Within SCAN, Na2Zn3(SeO3)4 in C2/c is found to have a lattice parameter a of 12.099 Å, a b lattice parameter of 6.689 Å, a cell parameter along the c axis of 14.535 Å and a unit cell parameter beta of 90.42 deg.
zirconium silicate in I4₁/amd, no. 141 (r2SCAN-optimized structure) was studied in RPA, where its incompressibility equals 228 GPa. In the lab, it shows a bulk modulus of 227.9 GPa (zircon, single crystal, 298 K, adiabatic, nonmetamict).
B2 RuHf in Pm3̄m, no. 221 was studied in PET-MAD (a learned potential that was trained on r2SCAN), at its own relaxed structure and not DFT's, where its volume per atom equals 17.0 Å3/atom. Experimentally, it has a volume of 16.90 Å³/atom (diffraction).
cesium antimony iodide in P3̄m1, no. 164 was studied in r2SCAN+rVV10, corrected for spin-orbit coupling, where its ΔEf equals -1.02 eV per atom.
barium manganite in P6₃mc, no. 186 (r2SCAN+U relaxed structure) was studied in r2SCAN0, where its calculated bandgap equals 4.92 eV.
Within r2SCANh, SnBa₂CsS₄Cl in P2₁/c, no. 14 (structure from r2SCAN with the rVV10 vdW correction) is found to have a calculated direct gap Eg^dir of 3.80 eV.
Within B3LYP, eta-TiNi3 in P63/mmc is found to have an elastic stiffness coefficient c33 of 329 GPa, an elastic stiffness coefficient c44 of 79.4 GPa and an elastic stiffness coefficient c66 of 100 GPa.
terbium iron garnet in Ia3̄d, no. 230 was studied in r2SCAN0, where its volume per atom equals 11.8 Å3/atom. Experiment gives it a volume of 12.02 Å³/atom (diffraction).